First-principles data

crystal	symmetry	functional	log10(aqueous solubility in mol/kg) at pH 13, 1 V
Sc2Cd3Si3O12	Ia-3d, No. 230	a Pourbaix diagram (r2SCAN, with tabulated energies of ions and oxides)	-4.3